DFT results

BP [P-6m2]
functional: DFT (LDA)
B0: 74 GPa
measured: BP (F-43m): bulk modulus 172 GPa

ScCd2 [P6/mmm], at 3 GPa
functional: AM05
average DOS within approximately ±0.2 eV of the Fermi level: 0.737 states/eV per atom
Fermi velocity averaged over the Fermi surface: 4.908 10⁵ m/s

MnCdTe2 [Cmmm], -1% biaxial strain in the (100) plane
functional: PBE+rVV10L+U
largest local magnetic moment (spin contribution): 4.518 μB

CdMgS2 [P3m1], -1% uniaxial strain along [1-100]
functional: DFT (PBE)
total (electronic + ionic) dielectric constant: 8.1

Nb2V2ZrN5 [Imm2]
functional: MACE-MPA-0 (machine-learned potential)
lowest Γ-point phonon frequency excluding acoustic modes (imaginary reported as negative): -146.6 cm-1

BiCl3, sheet, -1.2% biaxial strain in its plane
functional: DFT (PBEsol)
mean nearest-neighbour distance: 2.717 Å
z_max − z_min of the atomic positions: 3.122 Å
shortest bond length from Cl to its first coordination sphere: 2.717 Å
longest Cl–X distance (X = first-shell neighbor): 2.717 Å

wurtzite InAs [P6_3mc], +1.5% shear strain between [1-100] and [11-20]
functional: DFT (LDA)
remark: without LO-TO splitting
highest phonon wavenumber at q = 0 (without LO–TO splitting): 217 cm-1
measured: InAs (P63mc): highest zone-centre phonon 217.2 cm⁻¹ (nanostructure, 78 K, Raman scattering)

SrPd2As2 [P4/mmm]
functional: PET-OMat-S (machine-learned potential)
lowest Γ-point phonon frequency excluding acoustic modes (imaginary reported as negative): 93.13 cm-1

TiZrBa2O6 [P4/mmm], +1% biaxial strain in the (100) plane, other dimensions held
functional: DFT (PBEsol)
theoretical energy band gap: 1.75 eV
measured: unstrained TiZrBa2O6 (alloy, Pm-3m): band gap 3.3 eV (diffuse reflectance)

VCuKN2 [P-4m2]
functional: DFT (PBEsol)
cell parameter a: 3.491 Å
lattice parameter c: 6.144 Å
theoretical density: 4.028 g/cm3
mean nearest-neighbour distance: 2.133 Å

Ga2CS [R3m], -1% uniaxial strain along [0001]
functional: r²SCAN+D3(BJ)
V/N: 16.0 Å3/atom

CoMnZr2Se2 [R3m], -3% biaxial strain in the (0001) plane
functional: MACE-MPA-0 (machine-learned potential)
V/N: 16.9 Å3/atom

CsCl-type TiRu
functional: DFT (PBE)
V/N: 14.6 Å3/atom
measured: volume 14.42 Å³/atom (diffraction)

β-Si3N4, -3% uniaxial strain along [1-100], other dimensions held
functional: CHGNet 0.3.0 (machine-learned potential)
remark: without LO-TO splitting
highest phonon wavenumber at q = 0 (without LO–TO splitting): 997 cm-1
measured: unstrained Si3N4 (beta, P63/m): highest zone-centre phonon 1045 cm⁻¹ (ceramic, 300 K, micro-Raman)

2H-SnS2
functional: hybrid DFT (HSE06)
theoretical energy band gap: 2.09 eV
measured: band gap 2.22 eV (single crystal, n-type, grown by chlorine vapor transport)

Ni2FeMn [Pmmm], -1.2% biaxial strain in the (001) plane
functional: MEAM (force field)
E_strained − E_unstrained: 3.168 meV per atom
mean in-plane stress σ∥ (positive = tensile): -3.688 GPa

FeMnTlF6 [C2/c]
functional: PBE+U
largest local magnetic moment (spin contribution): 4.660 μB

A7 Sb
functional: DFT (PBE)
remark: doubtful
average DOS within approximately ±0.2 eV of the Fermi level: 0.058 states/eV per atom

skutterudite CoSb3, +1% uniaxial strain along [111]
functional: MACE-MPA-0 (machine-learned potential)
E_strained − E_unstrained: 0.914 meV per atom
uniaxial stress (tension positive): 1.234 GPa

PdCo2HfSi4 [Pm], -2.25% biaxial strain in the (010) plane
functional: DFT (PBE)
V/N: 13.9 Å3/atom

La3Sn [Pm-3m]
functional: DFT (LDA)
remark: doubtful
Fermi velocity averaged over the Fermi surface: 3.197 10⁵ m/s

cubic PbCsBr3 [Pm-3m], +2% uniaxial strain along [110], other dimensions held
functional: DFT (PBEsol)
remark: without LO-TO splitting
highest phonon wavenumber at q = 0 (without LO–TO splitting): 91 cm-1

Mg2Cd3SeTe4 [R3m]
functional: PET-OMAD-S+D3(BJ) (machine-learned potential)
V/N: 31.3 Å3/atom

NbNI [P-6m2]
functional: rev-vdW-DF2
theoretical density: 6.564 g/cm3
mean nearest-neighbour distance: 2.295 Å
cell parameter a: 3.438 Å
lattice parameter c: 11.55 Å
average distance from the N site to its 4 nearest neighbors: 1.992 Å